[vdW-DF3-opt2] alpha-BiB3O6: length of lattice vector a = 7.239 Å, unit-cell parameter b = 4.856 Å, cell length c = 6.525 Å, lattice parameter β = 104.72 degrees [observed: a = 7.116, b = 4.993, c = 6.508 Å (monoclinic, crystal structure from earlier work, on the paper's own axes)]